Calculated properties

r²SCAN run on GeSi3 [P3m1], biaxially strained by +3% in the (0001) plane finished: calculated VBM–CBM gap = 0.50 eV
HSE06@PBE run on SnCs4S4 [P-43m], biaxially strained by +1.2% in the (001) plane finished: calculated VBM–CBM gap = 3.43 eV
DFT-LDA run on rutile hafnium dioxide finished: calculated VBM–CBM gap = 3.69 eV; vs expt.: HfO2 (phase not stated): band gap = 6.0 eV (gate oxide)
GGA-PBEsol run on NbVBa2O6 [P4/mmm], uniaxial strain ε = -0.75% along [001] finished: calculated VBM–CBM gap = 0.00 eV
HSEsol run on Hf2GeSiO8 [I-4] finished: calculated VBM–CBM gap = 6.41 eV
PBE+D3(BJ) run on VInP2Cl2 [Cm] finished: calculated VBM–CBM gap = 0.00 eV
HSE06@PBE run on SnAl2SrO6 [I-42m] finished: calculated VBM–CBM gap = 2.49 eV
vdW-DF-C09 run on Al3S4 [Fd-3m], sheared by +1.12% between the [001] and [110] axes finished: calculated VBM–CBM gap = 0.00 eV
HSE06@PBE run on Zn3P2 (trizinc diphosphide) [Ia-3] finished: calculated VBM–CBM gap = 1.03 eV; vs expt.: Zn3P2 (P42/nmc): band gap = 1.5 eV
WC run on Al2Ga3InN6 [Cm] finished: calculated VBM–CBM gap = 1.65 eV
GW (G0W0 from PBEsol) run on PbZrSr2O6 [P4mm] finished: calculated VBM–CBM gap = 1.61 eV
GW (G0W0 from PBE) run on LiI (lithium iodide) [Fm-3m], at a pressure of 1 GPa finished: calculated VBM–CBM gap = 5.98 eV; vs expt.: LiI (NaCl structure, Fm-3m) at ambient pressure: band gap = 6.1 eV
HSE06@PBE run on Pb2P2O7 [P21/c], +4.5% biaxial strain in the (001) plane, other dimensions held finished: calculated VBM–CBM gap = 5.22 eV
GGA-PBEsol run on NiCoVSi [I-4m2], at a pressure of 16 GPa finished: calculated VBM–CBM gap = 0.00 eV
GGA-PBE run on Ru2GeSi [P21], uniaxial strain ε = -0.75% along [010] (remark: doubtful: the gap is so narrow that the bands may be crossed or inverted) finished: calculated VBM–CBM gap = 0.14 eV; vs expt.: unstrained RuSi0.5Ge0.5 (alloy, P213): band gap = 0.2 eV (electrical transport)
HSE run on SnZnS2 [P4mm], at a pressure of 1 GPa finished: calculated VBM–CBM gap = 0.00 eV
HSE run on SrPbTi2O6 [P4/mmm], -3% biaxial strain in the (001) plane, other dimensions held finished: calculated VBM–CBM gap = 3.07 eV; vs expt.: Pb0.5Sr0.5TiO3 (alloy): optical gap = 3.55 eV (film)
LAK run on Al5Ta3 [Pmmm], (010)-plane biaxial strain: +2.4%, cell clamped out of plane finished: calculated VBM–CBM gap = 0.00 eV
WC run on LaH2F [P6/mmm] finished: calculated VBM–CBM gap = 2.28 eV
GGA-PBE run on WZrSe5 [I4mm], at a pressure of 6 GPa finished: calculated VBM–CBM gap = 0.00 eV
r²SCAN run on HfSiO4 (hafnium(IV) silicate) [P-6m2], biaxially strained by -1% in the (10-10) plane finished: calculated VBM–CBM gap = 5.31 eV; vs expt.: unstrained HfSiO4 (amorphous): band gap = 6.0 eV
HSE06@PBE run on HgPb2S3 [P3m1] finished: calculated VBM–CBM gap = 1.01 eV
r2SCAN+rVV10 run on AlOs2Nb [Fm-3m] finished: calculated VBM–CBM gap = 0.00 eV
HSE run on ZrO2 (zirconium oxide) [P42/nmc], biaxially strained by +1.5% in the (001) plane finished: calculated VBM–CBM gap = 5.38 eV; vs expt.: unstrained ZrO2 (tetragonal, P42/nmc): band gap = 5.8 eV
GW (G0W0 from PBE) run on zinc-blende cadmium(II) sulfide [F-43m], at a pressure of 2 GPa finished: calculated VBM–CBM gap = 2.23 eV; vs expt.: CdS (sphalerite, F-43m) at ambient pressure: band gap = 2.4 eV
LDA (VWN) run on GeBi3SbTe7 [P3m1], -3% biaxial strain in the (0001) plane finished: calculated VBM–CBM gap = 0.26 eV
HSE run on NbAg3S4 [P-43m] finished: calculated VBM–CBM gap = 2.49 eV
r²SCAN run on InCaAs [P63/mmc] finished: calculated VBM–CBM gap = 0.00 eV
HSE run on B2 GaIr finished: calculated VBM–CBM gap = 0.00 eV
B3LYP run on HfSnSSe3 [P3m1], at 3 GPa finished: calculated VBM–CBM gap = 1.13 eV
DFT-LDA run on Ni2RuFe [Fm-3m] (remark: not the ground state; doubtful) finished: calculated VBM–CBM gap = 0.00 eV
GW (G0W0 from PBE) run on layered LiCoO2 [R-3m] finished: calculated VBM–CBM gap = 1.84 eV